Calculated properties

At the HSE06@PBE level, a (100) film of Al2O3 (about 12 Å thick, with Ga for the outermost Al) shows a calculated band gap of 5.3 eV.
According to HSE06@PBE, GaInN2 (Pmn2_1, no. 31) has a calculated band gap of 1.3 eV. In the lab, In0.5Ga0.5N (alloy, wurtzite, P63mc) shows a band gap of 1.75 eV (film, 295 K, optical absorption).
According to HSE06@PBE, a 2D slab of In2SSe (R3m, no. 160) (layer count 4) has a calculated band gap of 1.4 eV.
At the DFT-PBEsol level, NbSi8TaW2 (P-1, no. 2) shows a calculated band gap of 0.0 eV.
At the DFT-PBEsol level, a (100)-oriented surface of IrPtSi2 (Pmn2_1, no. 31) (5.3 Å thick) shows a calculated band gap of 0.0 eV.
According to DFT-HSE06, a sheet of MnBi2Te4 (R-3m) (2 layers) has a calculated band gap of 1.0 eV. When MnBi2Te4 (R-3m) is measured, the band gap is 0.06 eV (film, 2 layers, 7 eV laser ARPES).
According to vdW-DF-cx, a (001)-oriented surface of rutile tin(IV) oxide (6.4 Å thick) has a calculated band gap of 0.5 eV. When bulk SnO2 (P42/mnm) is measured, the band gap is 3.5 eV (approximate).
According to HSE06@PBE, MoS3TeW (Pmn2_1, no. 31) has a calculated band gap of 1.1 eV.
At the DFT-HSE06 level, a (110)-oriented surface of AlN2Sc (P4/mmm, no. 123) (10.7 Å thick) shows a calculated band gap of 2.5 eV.
According to DFT-PBEsol, Al2NbO8Ta (Cm, no. 8) has a calculated band gap of 3.6 eV.
At the HSE06@PBE level, a (11-20)-oriented surface of Ge2SeSnTe2 (P3m1, no. 156) (4.2 Å thick) shows a calculated band gap of 1.3 eV.
According to HSE06@PBE, a (110) surface slab of boron monophosphide (≈8 Å thick, P → As substitution at the outermost P sites) has a calculated band gap of 1.2 eV.